DFT results

## CaSeO3 (P21)
HSE results
calculated least direct gap: 5.67 eV

## MgBeSi<sub>2</sub>P<sub>4</sub> (No. 82)
HSE results
calculated least direct gap: 1.96 eV

## Ti<sub>3</sub>CuGa<sub>2</sub> (No. 65)
r²SCAN results
volume: 15.2 Å³ per atom

## Mo6Fe7 (R-3m)
r²SCAN results
density: 9.29 g/cm³
energy above competing phases: 129 meV/atom
cohesive energy: 4.98 eV/atom
states at Fermi level: 0.95 per eV per atom

## Ca<sub>3</sub>InN (No. 221)
r²SCAN results
net magnetic moment: 0.00 μB per atom

## Mn<sub>3</sub>W(PO<sub>4</sub>)<sub>6</sub> (No. 146)
r2SCAN+U results
formation energy: -2.23 eV per atom

## In2SnBi2 (C2/m)
r2SCAN+rVV10 results
volume: 29.6 Å³ per atom

## Mn<sub>3</sub>Sn(PO<sub>4</sub>)<sub>4</sub> (No. 6)
r2SCAN+U results
calculated band gap: 0.19 eV

## TaW<sub>3</sub>(211) (No. 225)
r²SCAN results
work function: 4.18 eV

## magnesium molybdate (MgMoO<sub>4</sub>) (No. 2)
HSE results
calculated least direct gap: 4.04 eV
lab value: MgMoO4 (C2/m): band gap 4.97 eV (single crystal, optical absorption edge)

## disodium selenide (Na<sub>2</sub>Se) (No. 194)
r²SCAN results
bulk modulus: 28 GPa

## ordered Cd<sub>0.5</sub>Zn<sub>0.5</sub>Se (No. 115)
AFQMC on cohesion (with the RPA's size correction) results
cohesive energy by AFQMC: 2.71 eV per atom
share of the cohesive energy that comes from correlation: 39.5 %